DFT results

formula, space group, system, measured, functional, remark, result
monoclinic AgZnBi, C2/m, -, -, r²SCAN, -, mean atomic volume 22.8 A^3/atom
Mn5B2, C2/c, +3% uniaxial strain along [010], -, GGA-PBEsol, -, mean density of states in a window of roughly ±0.4 eV centred on EF 1.080 states/eV per atom; spin polarization around the Fermi energy 8.61 %; highest spin moment of any atom 1.104 μ_B; energy relative to the unstrained structure 6.633 meV/atom; uniaxial stress (tension positive) 7.790 GPa
orthorhombic BaMo2O4, Imma, -, -, SCAN+rVV10, -, ΔHf -2.12 eV atom⁻¹
Rb2CsNbO4, Aem2, -, -, HSE, doubtful: it includes the strain energy of another functional's geometry, energy relative to the I-42m ordering 14.72 meV/atom
FeRu4CoAl6, Amm2, -, -, GGA-PBEsol, not the ground state, mean density of states in a window of roughly ±0.4 eV centred on EF 0.711 states/eV per atom; spin polarization around the Fermi energy -33.86 %; highest spin moment of any atom 1.718 μ_B
cubic LiHfCoGe, F-43m, -, -, WC, -, lowest q = 0 optical phonon frequency ν_opt (minus sign if imaginary) 185.6 1/cm
triclinic C20Br14N4, P-1, at a pressure of 3 GPa, -, PET-OMat-S+D3(BJ) (machine-learned potential), -, mean atomic volume 16.3 A^3/atom
rhombohedral Cd3Hg2SSe4, R3m, -, -, HSE, -, calculated minimum direct band gap 0.579 eV
Zn2AgS4, Fd-3m, -, -, TM, -, mean density of states in a window of roughly ±0.4 eV centred on EF 0.858 states/eV per atom
Cd5ZnSTe5, Pmm2, -, -, PBEsol+U, -, electron band mass 0.06 m_e
tetragonal NaHSe, P4/nmm, -, -, rev-vdW-DF2, -, electron band mass 0.32 m_e
Mn3Se4, Fd-3m, -, -, PET-OMat-S (machine-learned potential), -, bulk modulus 64 GPa
1T-Nb2CS2, -, -, volume = 15.82 Å³/atom (diffraction), BEEF-vdW, -, mean atomic volume 16.9 A^3/atom
Na2LiSbS4, C2, -, -, MACE-MPA-0 (machine-learned potential), -, mean atomic volume 25.0 A^3/atom
cubic NpMn2, Fd-3m, -, -, LDA, doubtful, mean atomic volume 12.9 A^3/atom
orthorhombic AgZn2GaO4, Fmm2, -, -, r²SCAN+rVV10, -, calculated Eg 0.38 eV
TlPbI3, Pnma, -, -, GGA-PBEsol, -, ΔHf -0.80 eV atom⁻¹
hexagonal RbLiMoO4, P6_3, -, -, B1WC, -, mean atomic volume 17.9 A^3/atom
trigonal SnPt2SSe5, P3m1, -, -, PET-OMat-S (machine-learned potential), doubtful: it includes the strain energy of another functional's geometry, ΔHf -0.35 eV atom⁻¹
Ag5In4, I4/mmm, -, -, r²SCAN, -, mean density of states in a window of roughly ±0.2 eV centred on EF 0.330 states/eV per atom
monoclinic NbW2Mo8, C2/m, ε_biax = +2.4% in the (001) plane, -, OFR2, -, mean density of states in a window of roughly ±0.4 eV centred on EF 0.577 states/eV per atom
rhombohedral CeNF, R-3m, -, -, GGA-PBEsol, -, C13 90.56 GPa; C33 189.9 GPa; C44 68.45 GPa; polycrystalline Poisson's ratio ν (Hill average) 0.297; polycrystalline longitudinal sound velocity 5.656 km/s; polycrystalline transverse sound velocity 3.037 km/s
monoclinic Na4Y2ScInTe8, C2/m, -, -, GGA-PBEsol, -, calculated Eg 0.00 eV
tetragonal V5Sb4, I4/m, -, -, GGA-PBEsol, -, ΔHf -0.18 eV atom⁻¹
triclinic C22H18O2, P-1, -, -, rev-vdW-DF2, doubtful, hole eff. mass (directional harmonic avg.) 3.943 m_e
orthorhombic RbKLi2Cd2Te4, C222, -, -, MACE-MPA-0 (machine-learned potential), -, ΔHf -0.88 eV atom⁻¹
tetragonal Ba2SrGaO, P4/mmm, -, -, BLYP, -, mean density of states in a window of roughly ±0.2 eV centred on EF 0.743 states/eV per atom
rhombohedral Li7TaO6, R3, ε_biax = -0.5% in the (10-10) plane, -, HSE, -, calculated minimum direct band gap 6.382 eV; hole eff. mass (directional harmonic avg.) 1.141 m_e; energy relative to the unstrained structure 0.396 meV/atom; half-trace of the in-plane stress tensor (compression negative) -1.001 GPa
trigonal Ta2MoSiC4, P3m1, -, -, HSE, doubtful: it includes the strain energy of another functional's geometry, ΔHf 0.16 eV atom⁻¹
Sr2AgBi, P4/mmm, started as P4/mmm (form 2), -, HSE12s, doubtful: it includes the strain energy of another functional's geometry, energy relative to the P4/mmm (form 1) phase -73.42 meV/atom
rhombohedral Pt3O8, R-3, ε_biax = +1% in the (0001) plane, -, TM, -, mean density of states in a window of roughly ±0.4 eV centred on EF 0.650 states/eV per atom; energy relative to the unstrained structure 1.547 meV/atom; half-trace of the in-plane stress tensor (compression negative) 2.701 GPa
trigonal La9Ru2Sn3, P-3m1, -, -, mBEEF, doubtful: it includes the strain energy of another functional's geometry, ΔHf -0.56 eV atom⁻¹